With revPBE, we obtain for CrNbC2 (R-3m) a DOS near EF (about ±0.2 eV) of 0.516 states/eV per atom, a ⟨vF⟩ of 3.748 10⁵ m/s, a spin polarization near EF of 29.99 % and a max. atomic spin moment ms of 1.647 Bohr magnetons.
Calculations on tantalum nitride (P-6m2) (with the lattice vectors of WN) with PBEsol yield a DOS near EF (about ±0.2 eV) of 0.033 states/eV per atom.
With PBEsol, we obtain for TaNbC2 (P-6m2) a DOS near EF (about ±0.2 eV) of 0.810 states/eV per atom and a ⟨vF⟩ of 3.403 10⁵ m/s.
Calculations on Ni6MoZr (Pmm2) with PBE yield a DOS near EF (about ±0.2 eV) of 0.817 states/eV per atom.
Calculations on MgGe2TiTe5 (P3m1) (strained +1.5% in shear between [1-100] and [0001]) with rev-vdW-DF2 yield a DOS near EF (about ±0.2 eV) of 0.410 states/eV per atom, a spin polarization near EF of 31.97 %, a max. atomic spin moment ms of 0.246 Bohr magnetons, an elastic strain energy of 0.150 meV atom⁻¹ and a shear stress σs of 0.125 GPa.
Calculations on Ta3HfN4 (R-3m) with PBEsol yield a DOS near EF (about ±0.2 eV) of 0.358 states/eV per atom.
Calculations on Co3Ru3MoTi (P4mm) with TPSS yield a DOS near EF (about ±0.2 eV) of 1.148 states/eV per atom.
With PBEsol, we obtain for TaMo (R-3m) a DOS near EF (about ±0.2 eV) of 0.911 states/eV per atom.
Calculations on chromium(III) telluride (R-3) (+1% biaxial strain parallel to (11-20)) with LDA yield a DOS near EF (about ±0.2 eV) of 0.323 states/eV per atom, a spin polarization near EF of 83.30 % and a max. atomic spin moment ms of 3.459 Bohr magnetons. As measured, Cr2Te3 (P-31c) has an ordered moment of 2.78 μB (for Cr, the largest of three Cr sites, by neutron scattering, on a single crystal).
Calculations on TaSiCSn (Pmm2) (-0.5% [001] uniaxial strain) with r2SCAN yield a DOS near EF (about ±0.2 eV) of 0.582 states/eV per atom.
Calculations on ReSnSe4 (P-3m1) with r2SCAN+rVV10 yield a DOS near EF (about ±0.2 eV) of 0.359 states/eV per atom, a spin polarization near EF of 6.93 % and a max. atomic spin moment ms of 2.303 Bohr magnetons.
With revTPSS, we obtain for HfTi3N4 (Cmmm) (-1% biaxial strain in the (001) plane) a DOS near EF (about ±0.2 eV) of 0.400 states/eV per atom.